compound; space group; case; experiment; method; remark; top zone-centre optical mode [cm-1]
tetragonal potassium azide; -; under uniaxial strain of -3% in the [100] direction; unstrained KN3 (I4/mcm): highest zone-centre phonon = 2030 cm⁻¹ (powder, IR spectroscopy); DFT-PBEsol; without LO-TO splitting; 2103
Nb2GaC MAX phase; P63/mmc; -; -; DFT (r2SCAN); without LO-TO splitting; 632
GaAl3BAs5; R3m; -1.5% biaxial strain parallel to (0001); -; DFT-PBEsol; without LO-TO splitting; 625
WCo2Ni; I4/mmm; -; -; vdW-DF2; without LO-TO splitting; 223
Pb4HgSe2Te3; R3m; -; -; MACE-MPA-0 (machine-learned potential); without LO-TO splitting; 140
ZrCr5Ga2; P-4m2; -; -; MACE-MPA-0 (machine-learned potential); without LO-TO splitting; 246
AgSn3; R-3m; -; -; PET-OMat-S (machine-learned potential); without LO-TO splitting; 120
linzhiite (iron disilicide); -; -0.8% biaxial strain parallel to (001); -; DFT-PBEsol; without LO-TO splitting; 554